Simulation summary

Fe9Al2Zn in P-3m1 / MACE-MPA-0 (machine-learned potential) / Hill shear modulus: 47.50 GPa / Hill-averaged Young's modulus: 129.6 GPa / ω_max(Γ) of the simulation cell: 318.4 cm-1 / formation energy referenced to the Pm3̄m phases of Fe₃Zn and Fe₃Al: 6.702 meV atom⁻¹ / Poisson's ratio (Voigt–Reuss–Hill average): 0.364 / longitudinal acoustic velocity (polycrystalline average): 5.565 km s⁻¹
InGaAl₂O₆ in #160 / HSE06 / computed minimum direct band gap: 4.141 eV
LaScCuSi2 in I-4m2 / GGA-PBEsol / in-plane ρλ product: 28.95 10⁻¹⁶ Ω m² / ρλ along the c-axis: 14.26 10⁻¹⁶ Ω m² / Poisson's ratio (Voigt–Reuss–Hill average): 0.268 / longitudinal acoustic velocity (polycrystalline average): 5.550 km s⁻¹ / transverse acoustic velocity v_T in polycrystalline form: 3.124 km s⁻¹ / Debye temperature Θ_D from the average sound velocity: 385.9 K
chalcopyrite ZnGeP2 in I-42d, +2.4% biaxial strain in the (001) plane / r²SCAN / strain energy: 9.391 meV atom⁻¹ / average in-plane stress (tensile positive): 3.089 GPa
Mg₄SSe₃ in #221 / GGA-PBEsol / computed energy gap: 1.89 eV
Ba₂Au₃Pb in #25 / HSE06 / cell volume per atom: 30.2 A^3/atom
Sc₂SbS in #166 / PET-OMat-S (machine-learned potential) (remark: without LO-TO splitting) / highest optical phonon frequency at Γ: 282 cm-1
Al4Sn2TeS in I-4 / GGA-PBEsol / conduction-band effective mass: 0.12 m_0
KCuO in #139, (001)-plane biaxial strain: +1.5% / SevenNet-l3i5 (machine-learned potential) / strain energy: 2.023 meV atom⁻¹ / average in-plane stress (tensile positive): 1.030 GPa
InGa₄PAs₄ in #160 / DD-RSH-CAM / computed energy gap: 0.90 eV
GaAlN₂ in #8 / PET-MAD-S 1.6 (machine-learned potential) / cell volume per atom: 10.9 A^3/atom
Rb₂KTlBr₄ in #10, fixed Rb₂KTlI₄ cell / GGA-PBEsol (remark: without LO-TO splitting) / highest optical phonon frequency at Γ: 88 cm-1
InGa3P3Sb in R3m, +1% biaxial strain in the (0001) plane, other dimensions held / r²SCAN+SOC / strain energy: 2.477 meV atom⁻¹ / average in-plane stress (tensile positive): 1.635 GPa
AgScS2 in P-4m2 / vdW-DF / computed energy gap: 1.92 eV
AgCuCl₆ in #148 / SevenNet-l3i5 (machine-learned potential) (remark: doubtful: it relaxed to a cell whose proportions differ from the given one's by over 8%) / E_form: -0.21 eV per atom
Pd4S in P-421c / r²SCAN / lowest optical phonon frequency at Γ (imaginary shown as negative): 56.26 cm-1
L12 AuPd3 in Pm-3m / AM05 / cell volume per atom: 15.1 A^3/atom
CoNi₂Ga in #123 / HSE06 (remark: doubtful) / lowest optical phonon frequency at Γ (imaginary shown as negative): 180.0 cm-1
LiThNTe in #166 / optB88-vdW / harmonic average of the effective mass of holes over crystal directions: 0.614 m_0
PtAl in #156 / LDA / electronic density of states near the Fermi level (within about 0.2 eV): 0.386 states/eV per atom
Ca₂CdP₂ in #156 / PET-OMat-S (machine-learned potential) / cell volume per atom: 24.5 A^3/atom [expt.: Ca2CdP2 (Cmc21): volume = 23.95 Å³/atom (296 K, diffraction)]
Cd₅S₄Se in #160, under 6 GPa pressure / r²SCAN / cell volume per atom: 23.9 A^3/atom
HfTiS4 in P2/m / rVV10 / ω_max(Γ) of the simulation cell: 341.7 cm-1
Be₂SnZn₂Se₅ in #44 / HSE06 / cell volume per atom: 22.3 A^3/atom